{"formula": "TiSi", "sg": "Pnma", "case": "interstitial C next to a vacancy of Ti, in a hole beside the vacant site", "xc": "r2SCAN + defect scattering theory", "remark": "not checked against measurements; only the initial slope, as a whole at.% may add far less", "orientationally averaged specific residual resistivity (dilute limit) [μΩ cm per at.%]": 104, "Δρ0,a/c in the dilute limit [μΩ cm per at.%]": 113, "Δρ0,b/c in the dilute limit [μΩ cm per at.%]": 102, "out-of-plane (c-axis) residual resistivity per at.%, dilute limit [μΩ cm per at.%]": 97.9}
{"formula": "gaseous GeH3(hmds)", "case": "name: (bis(trimethylsilyl)amino)germane", "xc": "G0W0@ωB97X-D3(BJ)//ωB97X-D3(BJ)", "EB of occupied level 7 (numbered from the HOMO, degenerate levels grouped) [eV]": 12.4, "EB of occupied level 8 (numbered from the HOMO, degenerate levels grouped) [eV]": 12.4, "EB of occupied level 9 (numbered from the HOMO, degenerate levels grouped) [eV]": 13.4, "EB of occupied level 10 (numbered from the HOMO, degenerate levels grouped) [eV]": 13.8, "EB of occupied level 11 (numbered from the HOMO, degenerate levels grouped) [eV]": 14.2, "EB of occupied level 12 (numbered from the HOMO, degenerate levels grouped) [eV]": 14.6}
{"formula": "Sb_2/O-TiN(111) (full O layer on the next N sites)", "case": "lowest-energy structure lying parallel to the surface", "xc": "r2SCAN+rVV10", "remark": "an idealized termination", "shortest Sb-Sb bond length in the cluster [Å]": 2.68, "shortest adsorbate–O(surface) distance [Å]": 2.05, "cluster net charge from Bader analysis [e]": 1.28, "μ_spin(cluster), Hirshfeld [μ_B]": 0.0, "cluster adhesion energy referenced to the unrelaxed gas-phase cluster in its supported shape (positive means bound) [eV]": 0.78}
{"formula": "gallium vacancy near the heterointerface of pseudomorphic In0.5Ga0.5As grown on InP(001)", "case": "5.2 Å from interface 1 on the In0.5Ga0.5As side, site with 4 As neighbors", "xc": "r²SCAN", "remark": "one site in one model; one charge is only metastable; the same calculation in HSE06 missed its lab check", "E(-2/-3) − EV, with EV of In0.5Ga0.5As [eV]": 0.39}
{"formula": "OH⁻-mediated Si–N bond breaking with N(CH3)4⁺ participation in the SiCN model compound Si(CH3)(NH2)2-NHSiH3 in water", "case": "3 extra explicit H2O, [preassociated etchant] = 1 M, associative mechanism", "xc": "ωB97M-V/SMD//B3LYP-D4", "remark": "this method missed its lab check; the change with temperature is unreliable; ωB97M-V's Si-N barriers are far below those from measured etch rates", "ΔG‡ at 80 °C (maximum rise in G from the reactants or any prior minimum) [kJ mol⁻¹]": 82.9, "common logarithm of the transition-state theory (TST) rate per bond per second with 1 molar pre-associated etchant at 80 °C": 0.6}
{"formula": "ordered inverse spinel zinc orthostannate", "sg": "P4122", "case": "Be_Zn center, substitutional site 4a, coordination number 6 with O ligands, mean bond length at the site 2.13 Å", "xc": "r2SCAN with HSE06 band edges", "highest thermodynamically stable charge state [e]": 1, "lowest value of q among the stable charge states [e]": 0.00}
{"formula": "nickel germanide", "sg": "Pnma", "case": "isostructural with MnP, with b the shortest axis and c the longest", "xc": "r²SCAN", "a [Å]": 5.311, "cell parameter along the b axis [Å]": 3.453, "lattice parameter c [Å]": 5.795, "experiment": "a = 5.4, b = 3.45, c = 5.85 Å (powder, X-ray diffraction, on the paper's own axes)"}
{"formula": "P-doped ZnO (P63mc, 2.78% of Zn sites substituted, 1.2×10²¹ cm⁻³)", "case": "periodic charge-neutral dopants, lattice of the undoped crystal from r2SCAN, site point group m, no spin-orbit coupling", "xc": "TASK on r2SCAN geometries", "remark": "not checked against measurements; another form is close in energy, and other methods may prefer it", "VBM shift upon doping, with host-core alignment [eV]": 0.016, "unfolded weight at the valence band edge Ev [%]": 68, "P character at the top of the valence band [%]": 0.1, "energy shift of the bottom of the conduction band on doping, with the cores of the host atoms lined up [eV]": 0.169, "fraction of spectral weight preserved at the conduction band edge [%]": 82, "proportion of the CBM wavefunction residing on P [%]": 6.2}
{"formula": "ZrSiO4", "sg": "I41/amd", "case": "Y on Zr's site, charge 0, spin 1/2, about C1 symmetry, nucleus: Si with 4 O at 1.61 to 1.66 Å, 2.93 Å from the atom with the most spin", "xc": "HSE06", "remark": "the defect's images may have set the spin's place", "∫(ρ↑ − ρ↓) dV over the atom's Voronoi cell [electrons]": -0.004, "PAW-sphere s spin population of the atom [electrons]": -0.002, "local p-channel spin population (PAW-sphere projection) [electrons]": -0.003}
{"formula": "Au_Si–H complex near the interface of HfO2/SiO2 on Si0.75Ge0.25(001) strained to Si", "case": "d = 3.0 Å into Si0.75Ge0.25, measured from interface 1 (SiO2 on the upper (001) face of Si0.75Ge0.25)", "xc": "HSE06", "remark": "one site in one model; one charge is only metastable; not checked against measurements", "E(+1/0) − EV, with EV of Si0.75Ge0.25 [eV]": -0.22, "E(-1/-2) − EV, with EV of Si0.75Ge0.25 [eV]": 0.96}
{"formula": "outward migration of oxygen at the Si/Ti-terminated (0001) surface of Ti5Si3", "case": "initial state: most stable site 2.15–4.3 Å deep, final state: most stable subsurface site down to 2.15 Å, moving atom: the most weakly adsorbed of 5 O per cell (10.4 nm⁻²), others remain adsorbed", "xc": "r2SCAN+rVV10 + harmonic transition-state theory on rescaled rev-vdW-DF2 geometries and vibrations", "remark": "not checked against measurements; the slab may have a lower magnetic state", "log₁₀(k/s⁻¹) at 200 °C": -17.9, "log₁₀(k/s⁻¹) at 300 °C": -12.5, "log₁₀(k/s⁻¹) at 400 °C": -8.8}
{"formula": "non-crystalline Ga-Zn oxide of metal composition Ga:Zn = 2:1", "case": "O atom (bonded to 2 Ga and 1 Zn; 2.75 Å from the defect) at interstitial H (charge -1; as H on metal; nearest metals Ga at 1.7 Å, Zn at 1.8 Å, Ga at 2.2 Å, Zn at 3.0 Å and Ga at 3.1 Å)", "xc": "HSE06 on r2SCAN geometries", "remark": "such values missed their lab check; a learned potential made the glass; usually not the lowest form at this charge", "¹⁷O quadrupolar coupling constant C_Q [MHz]": 3.65}
{"formula": "β-Ga2O3(010), hydroxylated, terminal OH 5.8 nm⁻², bridging OH 5.8 nm⁻²", "case": "reaction OH* + tBuOH → OtBu* + H2O (surface group's replacement), A = 1.37 nm² per surface cell", "xc": "r2SCAN+rVV10", "remark": "not checked against measurements; the barrier may be largely the molecule's release from another site", "Ea from the adsorbed state [eV]": 0.90, "ETS − E(separated reactants) [eV]": -0.21, "reverse barrier height with respect to the products in their adsorbed state [eV]": 0.75, "overall activation energy, largest rise from any state to a later one, with desorption included [eV]": 1.01}
{"formula": "aqueous reaction between HF and SiF3-C(SiH3)3 (a cluster analogue of SiC or SiCO) that breaks the Si–C linkage", "case": "associative pathway, 3 additional explicit waters, etchant concentration 1 mol/L", "xc": "ωB97M-V/SMD//B3LYP-D4", "remark": "this method missed its lab check", "ΔG‡ at 25 °C (maximum rise in G from the reactants or any prior minimum) [kJ mol⁻¹]": 130.1, "log10 of the reaction rate per bond in 1/s from the Eyring equation at 25 °C with 1 M etchant": -10.0, "base-10 logarithm of the second-order rate constant per bond in L/(mol·s) from the Eyring equation at 25 °C and infinite dilution": -10.0}
{"formula": "non-crystalline In–Ga–Zn oxide with [In]:[Ga]:[Zn] = 10:1:1", "case": "In atom (with a share of the trapped electrons; neighbours O at 2.17, 2.20, 2.25 and 2.27 Å; nearest metal In at 2.98 Å; 1.91 Å from the defect) at an O vacancy holding one H (charge -1; as H on metal; the missing O was bonded to 4 In; nearest metals In at 1.7 Å, In at 1.9 Å, In at 2.6 Å, In at 2.6 Å and In at 4.0 Å)", "xc": "r²SCAN", "remark": "such values missed their lab check, which had only other elements; a learned potential made the glass; it may ionize in a larger cell; metals trap two of the electrons, and in HSE06 such forms are almost never as stable as charge +1", "C_Q(¹¹⁵In) [MHz]": 124, "EFG tensor asymmetry": 0.45}
{"formula": "dimer-reconstructed Si(100)-(2×1) surface with each dimer atom capped by one Br", "case": "etch step (*Si)2SiBr2 → the surface without it + SiBr2(g) (SiBr2 leaving; once the site has reacted with 1 Br2), surface area of 1.18 nm² per cell", "xc": "r2SCAN+rVV10", "remark": "includes the strain of a crowded layer; one ligand starts as a bridge to another atom; other bonds change too", "Si-Si distance at the transition state (a bond that the reaction breaks, shorter of two) [Å]": 2.53, "Si-Si distance at the transition state (a bond that the reaction breaks, longer of two) [Å]": 3.67, "minimum possible magnitude of the TS imaginary frequency [cm-1]": 18}
{"formula": "the intermediate in the aqueous cleavage of the Si-O bond of Si(CH3)2(OH)-OH (a cluster model of a low-k organosilicate) by acid hydrolysis with H3O⁺", "case": "3 further explicit waters, etchant at 1 mol/L, associative path; at this point: adduct", "xc": "B3LYP-D4/C-PCM", "Si–O distance to the leaving group [Å]": 1.923}
{"formula": "C", "sg": "Fd-3m", "case": "Ge on C's site next to interstitial C, charge -1, Cs symmetry, further mode above the host's phonon bands: the only one calculated, largest on a C with 4 C as neighbours", "xc": "r²SCAN", "remark": "the defect has a further local mode, which wasn't calculated", "harmonic vibrational wavenumber [cm-1]": 3013}
{"formula": "otherwise clean Ge(111)-2×2 with adatoms", "case": "reaction Br* + H* → HBr(g) (recombinative desorption) at an adatom and the nearest rest atom (Ge-Br and Ge-H), 1.66 nm² cell", "xc": "r2SCAN+rVV10", "ΔE_ZPE of the reaction, with the products at infinite separation [eV]": -0.07}
{"formula": "aqueous-phase [WO2(C2H3O2)2(OH)(H2O)]−", "case": "octahedral, singlet, ligand bound by 2 carboxyl O; ligand, in any protonation state: acetate", "xc": "ωB97M-V/SMD//B3LYP-D4 with 12 explicit outer waters", "net intrinsic atomic orbital charge of the outer-sphere water molecules [e]": -0.20}
{"formula": "4H-silicon carbide", "sg": "P63mc", "case": "Mo_Si center, 4H polytype, charge -1, spin 3/2, on the quasi-cubic site of Si, about Cs symmetry, nucleus: Mo with 4 C at 2.05 to 2.09 Å, part of the defect and with the most spin", "xc": "DD-PBE0 on HSE06 geometries", "remark": "transition-metal guests' couplings missed their lab check; the orbital term is left out, and may be large", "⁹⁵Mo Fermi-contact hyperfine constant [MHz]": 40.5, "anisotropic ⁹⁵Mo hyperfine constant b (A∥ = a + 2b) [MHz]": -6.70}
{"formula": "Si(NH2)F2-N(SiH3)2 + NH4⁺/HF2⁻ reaction in water (Si–N cleavage, silicon nitride cluster model)", "case": "3 extra explicit H2O, [preassociated etchant] = 1 M, associative mechanism", "xc": "ωB97M-V/C-PCM//B3LYP-D4", "remark": "this method missed its lab check", "G_rel of the reactant complex (RC) at 25 °C, with the infinitely separated reactants set to zero [kJ mol⁻¹]": 35.3, "Gibbs free energy of the first intermediate (adduct) relative to the separated reactants at 25 °C [kJ mol⁻¹]": 5.5, "Gibbs energy ΔG of transition state 2 (transfer of hydrogen) relative to the infinitely separated reactants at 25 °C [kJ mol⁻¹]": 9.0, "Gibbs free energy of the second intermediate (adduct) relative to the separated reactants at 25 °C [kJ mol⁻¹]": -14.2, "Gibbs energy ΔG of transition state 3 (silicon–fluorine bond formation) at 25 °C with respect to the reactants at infinite separation [kJ mol⁻¹]": -2.9, "ΔG(separated reactants → adduct IM3) at 25 °C [kJ mol⁻¹]": -66.0}
{"formula": "cation-codoped polar orthorhombic Hf0.5Zr0.5O2 containing Ca (3.12% of cation sites) and W (3.12% of cation sites)", "case": "no applied stress, one quasirandom Hf15Zr15CaWO64 supercell, single-domain homogeneous reversal, Pbcm-mediated, O crossing from one side of the cation planes to the other", "xc": "HSE06 on r2SCAN+rVV10 geometries", "remark": "not checked against measurements", "polarization switching barrier [meV per formula unit]": 177.2}
{"formula": "reaction [Al(OH)3–OSi(OH)3]⁻(aq) + HCl(aq) (Al–O cleavage, Al silicate cluster model)", "case": "route starting with metal binding of the new group, in 1 M pre-associated etchant with 3 extra explicit solvent waters", "xc": "ωB97M-V/C-PCM//B3LYP-D4", "remark": "this method missed its lab check; includes the metal's uptake of water; the metal may hold too few waters; forms with a further bridge, which can be much lower, were left out", "G(TS1) − G(separated reactants) for Al–Cl bond formation with H transfer at 25 °C [kJ mol⁻¹]": -6.8}
{"formula": "indium gallium zinc oxide", "sg": "R3m", "case": "Ag_Ga center, modeled as ordered, uncharged defects at 1E20/cm³", "xc": "r2SCAN + T-matrix and Boltzmann transport", "remark": "this method missed its lab check; the real, disordered material conducts heat much less well", "mode-averaged phonon-defect scattering rate at ν = 0.5 THz [ns⁻¹]": 0.025, "mode-averaged phonon-defect scattering rate at ν = 1 THz [ns⁻¹]": 0.43, "mode-averaged phonon-defect scattering rate at ν = 1.5 THz [ns⁻¹]": 3.4, "mode-averaged phonon-defect scattering rate at ν = 2 THz [ns⁻¹]": 46, "mode-averaged phonon-defect scattering rate at ν = 3 THz [ns⁻¹]": 61, "mode-averaged phonon-defect scattering rate at ν = 4 THz [ns⁻¹]": 62}
{"formula": "Sn-doped Σ5 (310)[001] symmetric tilt grain boundary of bcc W", "case": "0.79 nm² per solute atom", "xc": "r²SCAN", "remark": "this method missed its lab check", "solute binding energy at the most stable site relative to a substitutional site in bulk W, negative if bound [eV]": -1.03}
{"formula": "gaseous Mo(CF3)Cl5", "case": "name: pentachloro(trifluoromethyl)molybdenum", "xc": "binary-encounter-Bethe (BEB) theory on G0W0 levels//ωB97X-D3(BJ)", "remark": "not checked against measurements", "maximum total electron ionization cross section σ_max [Å²]": 26.3, "incident electron energy at maximum ionization cross section [eV]": 78}
{"formula": "the gas-phase ion-pair formation e⁻ + CoCp(CO)(NCMe) → CoCp(NCMe)⁻ + CO⁺ + e⁻", "case": "NCMe: acetonitrile", "xc": "PBE0-D3(BJ)//ωB97X-D3(BJ)", "remark": "not checked against measurements; the double hybrid and the other functionals disagree; a ground state's spin is unsure", "thermochemical reaction threshold ΔE(0 K) [eV]": 14.15}
{"formula": "Nb3Al", "sg": "Pm-3n", "case": "free-standing 0.46 nm thick (100) film, 3 atomic layers, both faces Al/Nb-terminated, 300 K, current along the less conductive in-plane <100> axis", "xc": "r²SCAN", "remark": "not checked against measurements; magnetic here, unlike the bulk, perhaps spuriously; functionals differ widely on its moments", "ballistic conductance per unit width at E − EF = -0.2 eV [G₀/nm]": 3.01, "ballistic conductance per unit width at E − EF = -0.1 eV [G₀/nm]": 3.14, "ballistic conductance per unit width at E − EF = +0.1 eV [G₀/nm]": 3.74, "ballistic conductance per unit width at E − EF = +0.2 eV [G₀/nm]": 3.95}
{"formula": "low-cristobalite SiO2 (101) facet carrying trimethylsilyloxy groups at 2.4/nm² and OH at 2.4/nm²", "case": "O atom (in a molecule with no bond to the surface; bonded to C and Hf) of intact adsorbed Hf(MeCp)2Me(OMe), surface coverage 0.61 nm⁻²", "xc": "r2SCAN on r2SCAN+rVV10 geometries", "remark": "one of several forms of this termination", "Bader effective charge of oxygen in the ground state [e]": -1.22, "Bader charge on O in the core-hole state, including the charge of the hole [e]": -0.72, "Bader electrons gained by the adsorbate upon core-hole creation (overestimates the charge transfer)": 0.06}
{"formula": "zircon-type hafnium silicate", "case": "La_Hf–Al_Si complex, charge -1, spin 1/2, about C1 symmetry, nucleus: Al with 4 O at 1.69 to 1.75 Å, part of the defect, 1.75 Å from the atom with the most spin", "xc": "DD-PBE0 on HSE06 geometries", "remark": "the isotropic part lacks core polarization", "²⁷Al Fermi contact coupling A_iso [MHz]": -26.7, "axial part b of the aluminum-27 hyperfine interaction (A∥ = A_iso + 2b) [MHz]": 1.20}
{"formula": "Ni2Al3", "sg": "P-3m1", "case": "Ga migration by the vacancy mechanism, on Ni's site, paired with a vacancy of Ni", "xc": "PBEsol on r2SCAN geometries", "remark": "not checked against measurements", "Eb(solute–vacancy), with Eb > 0 for attraction [eV]": 0.19}